compound & space group & system & theory & result & experiment \\
\hline
germanium-doped GaAs with a dopant concentration of 10^17.85 cm⁻³, annealed at 350 °C after growth at 1000 °C, an anion share of 0 and a hydrogen partial pressure of 10^−3.5 bar & - & - & HSE (33% exact exchange) defect energies in mass action & log10 hole carrier concentration (cm-3) 17.67; compensating charge density (log10 of the value in cm⁻³) 13.89 & - \\
Pb(AsF$_{6}$)F$_{3}$ & C2/c, monoclinic & - & optB86b-vdW & magnetic moment per atom 0.00 μB per atom & - \\
Th$_{2}$COSe & P3m1, trigonal & - & r2SCAN+rVV10 & magnetic moment per atom 0.00 μB per atom & - \\
crystal of CuGaSe$_{2}$ with lithium doping of 10^18.5 per cm³, thermally annealed at 400 °C following 750 °C growth at anion share 1 and copper share 1 under hydrogen at 10^−2 bar & - & - & our DFT code (r2SCAN) & acceptor ionization energy E$_{A}$ 0.0408 eV & - \\
LuPd3 & Pm-3m & - & DFT-r2SCAN & E$_{f}$ -0.92 eV/atom & - \\
V$_{8}$H$_{9}$ & Fm-3m, cubic & - & the learned potential PET-OMATPES, at its own relaxed structure and not DFT's & volume V after geometry optimisation with a machine-learned force field 7.78 Å³/atom; MLIP formation energy (MLIP-relaxed structures) -0.148 eV/atom; formation energy with respect to competing phases, with relaxations and energies from the same ML interatomic potential 72 meV atom⁻¹ & - \\
MoTe2: monolayer MoTe2 with 3 Mo added, structure 140e9d & - & - & our DFT code (PBEsol) & E$_{rel}$ (start = 0) -1.43 eV & - \\
SiC: 4H-SiC with 3 C and 1 O added, and 2 Si removed, structure a748c9 & - & - & our DFT code (PBEsol) & E$_{rel}$ (start = 0) -6.30 eV & - \\
Li$_{2}$BaPbS$_{4}$ & I-42m, tetragonal & - & r2SCAN+rVV10 & V/N 24.1 Å³/atom & - \\
Eu$_{2}$NF$_{2}$ & P-3m1, trigonal & - & DFT-r2SCAN & volumetric mass density 7.49 g/cm^3; decomposition energy (negative if stable) 17 meV atom⁻¹; cohesion energy 5.08 eV/atom; D(E$_{F}$) 1.23 per eV per atom & - \\
Sr dopant in Al$_{8}$Ga$_{28}$N$_{36}$ & - & - & VASP (PBE+U) & trap level above the valence band edge 1.124 eV; peak temperature in deep level transient spectroscopy 532 K; photoluminescence energy 2.08 eV; radiative electron capture rate constant 0.120 10⁻¹³ cm³/s & - \\
Si: silicon with 1 C added and 3 Si removed, in charge state −2, structure a87038 & - & - & our DFT code (PBEsol) & E$_{rel}$ (start = 0) -0.19 eV & - \\
MgO: MgO with 1 C, 2 O, 1 Ti and 1 H added, and 1 Mg removed, in charge state +1, structure 2b8b43 & - & - & our DFT code (PBEsol) & E$_{rel}$ (start = 0) -8.49 eV & - \\
Na$_{3}$B$_{7}$O$_{12}$ & I-43d, cubic & - & DFT-r2SCAN & V/N 9.5 Å³/atom & Na3B7O12 (P-1): volume 10.55 Å³/atom (diffraction) \\
CdInBr3 & Pnma & - & DFT-HSE06 & calculated smallest valence-to-conduction band separation at the same k-point 3.25 eV; volumetric mass density 4.81 g/cm^3 & - \\
ZnGaAsI & P-3m1, trigonal & - & r2SCAN+rVV10 & E$_{f}$ -0.39 eV/atom & - \\
tetragonal yttrium oxychloride & - & - & DFT-HSE06 & calculated smallest valence-to-conduction band separation at the same k-point 6.44 eV & - \\
CrGa$_{4}$ & Im-3m, cubic & - & DFT-r2SCAN & E$_{f}$ -0.10 eV/atom & - \\
TmCuPb & F-43m, cubic & (1 0 0) facet & DFT-r2SCAN & molecular CH$_{4}$ adsorption energy (DFT, r2SCAN) -0.14 eV & - \\
zirconium monochloride & P-3m1, trigonal & - & optB86b-vdW & magnetic moment per atom 0.00 μB per atom & - \\
AgZn$_{2}$AlS$_{4}$ & I-42m, tetragonal & - & DFT-HSE06 & calculated energy gap 3.04 eV & - \\
BaRh$_{2}$P$_{2}$ & I4/mmm, tetragonal & - & DFT-PBE & E$_{f}$ -0.99 eV/atom & - \\
Bi2CdS4 & C2/m & - & r2SCAN+rVV10 & calculated smallest valence-to-conduction band separation at the same k-point 1.67 eV & - \\
TbCo2Si2 & I4/mmm & (103) surface, no spin & DFT-r2SCAN & surface energy 1.93 J m⁻² & - \\
U$_{2}$PtC$_{2}$ & I4/mmm, tetragonal & face: (0 0 1) & PET-OMat, on slabs that it relaxed and DFT didn't & average surface energy of the equilibrium crystal shape from slabs relaxed only with a machine-learning potential 1.39 J m⁻²; Wulff area fraction of the predominant crystal form, from slabs optimized solely with a machine-learned interatomic potential 49 %; flatness of the equilibrium crystal shape from slabs relaxed only with a machine-learned interatomic potential 1; equilibrium crystal shape (ECS) elongation from MLIP-only slab relaxations 1.34; sphericity Ψ of the Wulff construction from MLIP-relaxed slabs without DFT relaxation 0.91; fraction of the equilibrium crystal shape covered by {001} facets, from slabs relaxed only with a machine-learned potential 9 % & - \\
SrAs2O6 & P-31m & - & DFT-r2SCAN & magnetic moment per atom 0.00 μB per atom & - \\
La$_{2}$OsZn & Fm-3m, cubic & - & r2SCAN+rVV10 & volumetric mass density 9.36 g/cm^3; decomposition energy (negative if stable) 131 meV atom⁻¹; cohesion energy 4.79 eV/atom; D(E$_{F}$) 0.73 per eV per atom & - \\
Cs$_{2}$Cu$_{7}$Te$_{2}$Se$_{4}$ & Cmm2, orthorhombic & - & the learned potential PET-MAD, at its own relaxed structure and not DFT's & volume after relaxation with a machine-learning potential only 23.29 Å³/atom; formation energy (MLIP relaxation, no DFT) -0.449 eV/atom; energy above hull (E$_{hull}$) from relaxation with only a machine learning interatomic potential 19 meV atom⁻¹ & - \\
Na$_{4}$Th$_{3}$Te$_{8}$ & R-3m, rhombohedral & - & r2SCAN+rVV10 & magnetic moment per atom 0.00 μB per atom & - \\
Ga$_{4}$Si & F-43m, cubic & - & r2SCAN+rVV10 & volumetric mass density 2.73 g/cm^3; decomposition energy (negative if stable) 587 meV atom⁻¹; cohesion energy 2.80 eV/atom & - \\
SnSe, doped with 10^20.42 cm⁻³ Na, grown at 450 °C with anion share 1 & - & - & our DFT code (r2SCAN) & log10 hole carrier concentration (cm-3) 20.42; acceptor ionization energy E$_{A}$ 0.00104 eV; compensating charge density (log10 of the value in cm⁻³) 16.17; μ − μ$_{sat}$ 0.0592 eV & - \\
V$_{3}$GaN & Cmcm, orthorhombic & - & DFT-r2SCAN & calculated energy gap 0.00 eV & - \\